DFT results

With HSE06, we obtain for AlNiCoNb (F-43m) (at 1.5 gigapascals) a computed band-gap energy of 0.00 eV.
Calculations on AuPbAs (P3m1) (on the lattice of AuSbAs) with r2SCAN yield a computed band-gap energy of 0.00 eV.
With r2SCAN, we obtain for TiRh (Cmcm) (on the lattice of VRh) a computed band-gap energy of 0.00 eV. Experimentally, unstrained TiRh (phase not stated) has a band gap of 0 eV (a metal, no gap).
Calculations on CdZn2Te3 (Cc) with r2SCAN yield a computed band-gap energy of 1.52 eV.
Calculations on Sn3Se2I2 (C2/m) (on the lattice of Sn3S2I2) with HSE06 yield a computed band-gap energy of 0.80 eV.
With r2SCAN, we obtain for HgAg2I4 (P-42m) a computed band-gap energy of 1.42 eV. Experiment gives HgAg2I4 (I-4) a band gap of 2.45 eV (nanostructure, diffuse reflectance).
With B3PW91, we obtain for kesterite SnZnCu2Se4 (+2% (001) biaxial strain) a computed band-gap energy of 0.92 eV. Experiment gives unstrained SnZnCu2Se4 (I-4) a band gap of 1.0 eV (direct).
Calculations on ZrBi2BaO6 (R-3) with DD-RSH-CAM yield a computed band-gap energy of 4.74 eV.